RuIr (P4/mmm, no. 123), 1 + 1 superlattice
functional: PBE+SOC
D(E) averaged from about 0.4 eV below to about 0.4 eV above EF: 0.989 states/eV per atom

WMoSe2S2 (P3m1, no. 156), 4 + 4 superlattice
functional: optB86b-vdW
remark: doubtful: it includes the strain energy of another functional's geometry
heat of formation: -0.81 eV atom⁻¹

NaLiClI (R3m, no. 160)
functional: PET-MAD-S 1.6+D3(BJ) (machine-learned potential)
heat of formation: -1.86 eV atom⁻¹

Sr2SeSO6 (Pm, no. 6), 1 + 1 superlattice
functional: PBEsol
density: 4.389 g/cm3
average distance from each atom to its closest neighbor: 1.821 Å
unit cell dimension a: 4.421 Å
lattice constant b: 5.344 Å
c: 6.394 Å
lattice angle β of the conventional cell: 106.8 °

BaNi2P2 (I4/mmm)
functional: revPBE
D(E) averaged from about 0.4 eV below to about 0.4 eV above EF: 0.724 states/eV per atom

In2GaAs3 (I-4m2, no. 119)
functional: PET-OMat-S (machine-learned potential)
mean atomic volume: 27.7 Å^3/atom

Ti4AlGaC2 (P-3m1, no. 164), 2 + 2 superlattice
functional: RPBE
D(E) averaged from about 0.4 eV below to about 0.4 eV above EF: 0.382 states/eV per atom

GeBi2Te4, two-dimensional (2D) nanosheet, two layers, turned 180°, Te over Bi
functional: r2SCAN
remark: doubtful
electron affinity: 4.14 eV

Bi2Se2Te, sheet, two layers, turned 180°, Se over Se
functional: r²SCAN+D3(BJ)
electron affinity: 4.69 eV

Sb2Se2Te, two-dimensional (2D) nanosheet, two layers, parallel, Se over Se
functional: r²SCAN+D3(BJ)
unit cell dimension a: 4.093 Å
average distance from each atom to its closest neighbor: 2.869 Å
thickness t measured between outermost atomic centres: 17.93 Å
spacing d between monolayer centers in the bilayer: 10.79 Å

InS, sheet, two layers, parallel, S over S
functional: optB88-vdW
binding energy per unit area between the two layers: 0.211 J/m²

Ni2AgCuSn4 (P2/m, no. 10)
functional: PBE
mean atomic volume: 20.0 Å^3/atom

SiGeN2O (Cm), 1 + 1 superlattice
functional: r2SCAN
remark: doubtful
hole conductivity effective mass (directional harmonic mean): 2.946 mₑ

Ba2F2BrCl (P4mm, no. 99), 1 + 1 superlattice
functional: PBEsol
static εr: 9.3

Na2BiSbS3Te (Cm), 1 + 1 superlattice
functional: PBE
density: 4.778 g/cm3
average distance from each atom to its closest neighbor: 2.825 Å
unit cell dimension a: 14.22 Å
lattice constant b: 4.137 Å
c: 7.190 Å
lattice angle β of the conventional cell: 99.46 °

simple hexagonal elemental tin
functional: revPBE
mean atomic volume: 28.8 Å^3/atom
lab value: Sn (I41/amd): volume = 27.06 Å³/atom (298 K, diffraction)